First-principles data

With r2SCAN+rVV10, we obtain for Sn₄Sr₂Ba₃O₁₃ in P4/mmm a crystal density of 6.74 g cm⁻³, an energy above the convex hull of competing phases of 1 meV per atom and an E_coh of 5.40 eV atom⁻¹.

Calculations on the (0001) Ni₅Nb₂Si₃P₃S₂ surface in P3m1 (no spin) with r2SCAN yield a surface energy σ of 0.06 J/m^2.

Calculations on CaHf2N3 in P-3m1 with r2SCAN yield an energy above the convex hull of competing phases of -10 meV per atom and an electronic density of states at the Fermi level N(E_F) of 0.17 per eV per atom.

Calculations on the (0001) SnNi surface in P6₃/mmc with RPBE yield a CO adsorption energy using the revised PBE functional of Hammer, Hansen and Nørskov of -1.91 eV.

With r2SCAN, we obtain for Zr₅C₂Te₃ in P6̄m2 (no spin) a cell volume per atom of 19.3 Å³/atom.

Calculations on the (100) PdBeCl₆ surface in P1 with r2SCAN yield a surface energy σ of 0.03 J/m^2.

With r2SCAN, we obtain for AlIn₂N₃ in Cmc2₁ a shear modulus of 77 GPa and an E of 200 GPa.

Calculations on AsPSe₃ in P2₁/c with r2SCAN+D4 yield a sliding barrier ΔE_slide of 3.88 meV Å⁻² and a barrier height for layer gliding (at the higher-barrier gap where there are two) of 3.88 meV Å⁻².

Calculations on NiLu in Pnma with r2SCAN yield a computed E_g of 0.00 eV.

Calculations on the (123̄2) Ru₄CdPb₃O₁₄ surface in R3̄m with r2SCAN yield a surface energy σ of 1.08 J/m^2.

With r2SCAN, we obtain for Sn₁₅MoGe₃₁Si₁₆As in P1 a ΔE_f of 0.07 eV atom⁻¹.

With r2SCAN+U (on a learned potential's structures, which DFT didn't relax again where its forces were small, with any size correction from that potential's own relaxations), we obtain for Mg₂Ac₂O₅ in Ima2 (ion: O, by: vacancy, directions: 1) (remark: here with no correction for the supercell's size) an O vacancy migration barrier along the lowest-energy path of 0.79 eV.

Calculations on V₃Si in P4₂/n with r2SCAN yield a shear modulus of 52 GPa and an E of 143 GPa. When V3Si (Pm-3n) is measured, the Young's modulus is 213 GPa (ultrasonic).

Calculations on the Hᵢ defect in Ti₃Hf₂MgN₆ in C2/m with r2SCAN yield an E_b of one added H atom of -2.00 eV, a ΔV on adding one H atom of 4.6 Å3 and a net cell magnetic moment change ΔM for one added H atom of 0.00 Bohr magnetons.

With r2SCAN, we obtain for ScTa3N4 in P-3m1 a shear modulus of 174 GPa and an E of 443 GPa.

With r2SCAN, we obtain for the (001) Al₂Ga₃Sc surface in P4/mmm a surface energy σ of 0.82 J/m^2.